Crystal, Space group, Case, expt., Method, Remark, Cell volume per atom [Å³/atom]
Sr4ZnCd, Cmmm, -, -, r²SCAN, -, 39.1
Cu2CaGeS2Te2, Fmm2, -, -, HSE, -, 24.6
HBr phase III, Cmc2_1, -, volume 23.36 Å³/atom (diffraction), HSE06+D3, -, 25.0
CuAgGa2Br8 (copper silver gallium bromide), C2, -, -, LDA, -, 28.0
HfNb3C4, Pm-3m, -, -, rSCAN, -, 11.6
Hf3ZrCN3, Pm-3m, -, -, PET-OMat-S (machine-learned potential), -, 12.0
Ga3AlAsSbP2, Pmm2, -, -, AM05, -, 22.8
Mg2Si (magnesium silicide), Fm-3m, +2% biaxial strain in the (111) plane, unstrained Mg2Si (Fm-3m): volume 21.34 Å³/atom (diffraction), TM, -, 21.3
HfZr5C3N3, P3m1, -, -, MACE-MPA-0 (machine-learned potential), -, 12.7
V4NbGe4 (vanadium niobium germanide), I4/m, -, -, PET-OMat-S (machine-learned potential), -, 15.6
Zn3STe2, P-3m1, -, -, MS-B86bl, -, 20.9
intermetallic RhNi2Co3, P4/mmm, -, -, HSE, doubtful: it relaxed to a cell whose proportions differ from the given one's by over 8%, 12.0